Benchmark for Rb6OBr4 (R-3c)

Lattice constant c. Calculations give 16.76 Å with GGA-PBE and 16.61 Å with r2SCAN meta-GGA. In the lab it is 16.466 Å (diffraction).

Lattice constant a. Calculations give 13.36 Å with GGA-PBE and 13.08 Å with r2SCAN meta-GGA. Experiment gives 13.078 Å (diffraction).

Volume. Calculations give 39.27 Å³/atom with GGA-PBE, 36.19 Å³/atom with GGA-PBEsol, 37.24 Å³/atom with r2SCAN meta-GGA, 37.35 Å³/atom with PET-MAD-S 1.6 (machine-learned potential), 36.9 Å³/atom with MACE-MPA-0+D3(BJ) (machine-learned potential) and 35.75 Å³/atom with r2SCAN+rVV10. Experiment gives 36.95 Å³/atom (diffraction).